formula & space group & case & theory & atomic volume [Å³ per atom] & measured \\
\hline
ordered Sb2Se0.5Te2.5 & Cm & at 1 GPa & PBEsol+D3 & 29.5 & - \\
MgScGaO4 & Imma & - & MACE-MPA-0 (machine-learned potential) & 11.5 & - \\
TlVCGe & R3m & - & DFT-PBEsol & 19.6 & - \\
TaWAl4 & Cmmm & - & DFT-PBE & 15.9 & - \\
BaPbHf2O6 & P4/mmm & at 5 GPa & DFT (LDA) & 13.5 & - \\
SrBeTiPb2 & P4/nmm & +1.5% biaxial strain in the (001) plane & DFT-PBE & 25.2 & - \\
AgKBr2 & P4/mmm & - & DFT-PBE & 27.4 & - \\
ordered Sn0.5Ge0.5 & R3m & under biaxial strain of +1% in the (0001) plane & GFN1-xTB (tight binding) & 29.1 & - \\
orthorhombic perovskite sodium tantalate & Pnma & -1% uniaxial strain parallel to [001] & DFT-PBE & 12.1 & unstrained NaTaO3 (Pnma): volume 11.74 Å³/atom (diffraction) \\
NiCoAl & F-43m & under biaxial strain of -0.75% in the (001) plane & DFT-PBE & 13.7 & - \\
Mo3ReS8 & Imm2 & +1.5% uniaxial strain along [100] & rev-vdW-DF2 & 18.1 & - \\
CdCoO2 & R-3m & under biaxial strain of -1.2% in the (11-20) plane & MACE-MPA-0 (machine-learned potential) & 11.7 & - \\
Li4CaMgSi2 & R3m & under biaxial strain of +1% in the (0001) plane & DFT-PBEsol & 18.0 & - \\
FeSi-type RuGe & - & at 4 GPa & SCAN & 13.8 & - \\
B33 CuZr & - & - & PET-MAD-S 1.6 (machine-learned potential) & 17.5 & - \\
Sc2BiAlO6 & R3 & - & DFT-PBE & 11.8 & - \\
CsCl-type RhZr & - & - & DFT-PBEsol & 17.3 & volume 17.89 Å³/atom (diffraction) \\
titanium orthosilicate & Cmmm & - & PBEsol+U & 9.2 & - \\
SnOS & P213 & - & MACE-MPA-0 (machine-learned potential) & 16.0 & - \\
Ti2MoFe & P2/m & -1% uniaxial strain parallel to [001] & MACE-MPA-0 (machine-learned potential) & 14.7 & - \\
HfSnS4 & C2/m & - & PBE+D3(BJ) & 22.3 & - \\
Al2AsN & P4/mmm & - & PET-MAD-S 1.6 (machine-learned potential) & 13.6 & - \\
ordered Ti0.5Zr0.5O2 & Cmmm & - & MACE-MPA-0+D3(BJ) (machine-learned potential) & 11.8 & - \\
ordered W0.75Mo0.25O3 & I4mm & under biaxial strain of -0.75% in the (100) plane & PET-OMat-S (machine-learned potential) & 14.1 & - \\